formula  symmetry  system  theory  remark  result  expt.
ordered CdSe0.8Te0.2  R3m  (11-20) in-plane biaxial strain of +1%  PBEsol  -  volume 29.7 Å^3/atom  -
TiMo3S2Te6  P3m1  -  LDA  doubtful: it includes the strain energy of another functional's geometry  formation enthalpy -0.50 eV atom⁻¹  -
Cd4SnSe5  I-4  -  HSE06  -  effective mass of electrons 2.80 m0  -
ZnCl2  -  2D slab  vdW-DF-C09  -  conduction band minimum below the vacuum level 3.04 eV  -
zircon-type GdVO4  -  (100) in-plane biaxial strain of +0.75%  PBEsol  -  unit-cell parameter c 6.347 Å; theoretical density 5.493 g/cm3; average nearest-neighbour interatomic distance 1.815 Å; shortest bond length from Gd to its first coordination sphere 2.321 Å; d_max from Gd to its first coordination shell 2.466 Å; strain along the (100) plane normal -0.417 %  unstrained GdVO4 (zircon, I41/amd): a = 7.218, c = 6.356 Å (X-ray powder diffraction), density 5.48 g/cm³ (single crystal)
C15 TiCr2  -  at 16 gigapascals  r²SCAN  -  cell parameter a 6.661 Å; theoretical density 6.826 g/cm3; average nearest-neighbour interatomic distance 2.491 Å; shortest bond length from Ti to its first coordination sphere 2.762 Å; d_max from Ti to its first coordination shell 2.884 Å; relative change in volume ΔV/V_0 -6.331 %  TiCr2 (Fd-3m) at ambient pressure: a = 6.943 Å
Ga2BPAs2  Imm2  (001) in-plane biaxial strain of +1%  r²SCAN+D3(BJ)  -  effective mass of electrons 0.30 m0  -
C13H10N4O5  C2  (010) in-plane biaxial strain of -3%  rVV10  -  theoretical direct gap E_g,dir 1.683 eV  -
dry ice (CO2)  -  -  HSE06+D3  -  effective mass of electrons 0.71 m0  -
C7H7NO3Se  P-1  -  HSE06+D3  -  theoretical electronic band gap 2.95 eV  -
Hf2ZrTiN4  Pmmm  -  r²SCAN  -  electronic DOS in a window of about ±0.2 eV centered on the Fermi energy 0.359 states/eV per atom; VRH shear modulus G 170.7 GPa; polycrystalline Young's modulus (Hill) 424.4 GPa; ν_VRH 0.243; longitudinal sound velocity v_l (polycrystalline) 7.023 km/s; transverse elastic wave velocity in the polycrystal 4.092 km/s  -
PtNi3Ge2Si2  Pm  -  r²SCAN  -  volume 13.4 Å^3/atom  -
Hf3Ta2CrN6  P3m1  -  PBEsol  -  electronic DOS in a window of about ±0.4 eV centered on the Fermi energy 0.352 states/eV per atom; spin polarisation of the electronic states near the Fermi level 19.84 %; maximum site-projected spin moment 2.033 Bohr magnetons  -
CrAu2  I4/mmm  [001] axis strained by +2.4%, remaining dimensions unchanged  PBEsol  -  average nearest-neighbour interatomic distance 2.782 Å; shortest bond length from Au to its first coordination sphere 2.782 Å; d_max from Au to its first coordination shell 2.913 Å  -
SnZnSe2  P3m1  -  BEEF-vdW  -  volume 31.3 Å^3/atom  -
Sc3Fe2RuSi3  Amm2  (001) in-plane biaxial strain of -1.2%  PBEsol  -  electronic DOS in a window of about ±0.2 eV centered on the Fermi energy 0.431 states/eV per atom; spin polarisation of the electronic states near the Fermi level 10.46 %; maximum site-projected spin moment 0.378 Bohr magnetons; strain energy 3.846 meV per atom; mean in-plane normal stress in the tension-positive convention -3.416 GPa  -
SnWO5  C2  +2% uniaxial strain along [010]  LDA  -  harmonic average of the effective mass of holes over crystal directions 3.000 m0  -
MnIr4Ge6  I-42m  -  GAM  not the ground state  theoretical electronic band gap 0.00 eV  -
BiVO3  R3c  -  PET-OMat-S (machine-learned potential)  -  lowest Γ-point phonon frequency excluding acoustic modes (imaginary reported as negative) 82.55 cm-1  -
Ba3Ge4  Cmmm  -0.5% biaxial strain in the (001) plane  PBEsol  -  volume 30.2 Å^3/atom  unstrained Ba3Ge4 (Cmmm): volume 31.12 Å³/atom (diffraction)
Fe6Mn5Ni  Immm  -  MACE-MPA-0 (machine-learned potential)  -  K_0 119 GPa  -
PuNTe  P4/nmm  (001) in-plane biaxial strain of +2%  PBEsol  -  strain along the (001) plane normal -2.313 %  -
Ba5Ga5Sn  P-6m2  (0001) in-plane biaxial strain of +1.2%  r²SCAN  -  theoretical electronic band gap 0.00 eV  -
rock-salt GeSe  Fm-3m  -  r²SCAN+rVV10  -  relative energy E_rel (reference: Pmma structure) 17.48 meV per atom  -
CuCl2  P21/c  -  rVV10  -  volume 21.2 Å^3/atom  CuCl2 (C2/m): volume 21.92 Å³/atom (diffraction)
L12 VPd3  -  (001) in-plane biaxial strain of +1%  r²SCAN  doubtful: the run may have ended in a false, metastable or unconverged electronic or spin state  electronic DOS in a window of about ±0.2 eV centered on the Fermi energy 1.060 states/eV per atom; ⟨v_F⟩ 2.382 10⁵ m/s; spin polarisation of the electronic states near the Fermi level 76.26 %; strain energy -0.440 meV per atom; mean in-plane normal stress in the tension-positive convention 1.639 GPa  -
Mn2Ge  P63/mmc  ε_biax = +2.25% in the (0001) plane, all other strains zero  optPBE-vdW  -  total magnetic moment per atom 1.42 μ_B/atom  -
LiRuC2O6  R-3  -  WC  -  total magnetic moment per atom 0.10 μ_B/atom  -
WZrSiGe3  C2  -  PET-OMat-S (machine-learned potential)  -  volume 16.3 Å^3/atom  -
Ti2Ag  Cmmm  -  HSE06  -  electronic DOS in a window of about ±0.4 eV centered on the Fermi energy 0.633 states/eV per atom; spin polarisation of the electronic states near the Fermi level 12.78 %; maximum site-projected spin moment 1.224 Bohr magnetons  -
Ir5Au  P4/mmm  -  r²SCAN  -  theoretical density 21.62 g/cm3; average nearest-neighbour interatomic distance 2.695 Å; cell parameter a 2.745 Å; unit-cell parameter c 11.80 Å; average distance from the Au site to its 12 nearest neighbors 2.836 Å  -
ordered In0.75Ga0.25Sb  P4/mmm  -  r²SCAN  -  theoretical electronic band gap 0.00 eV  -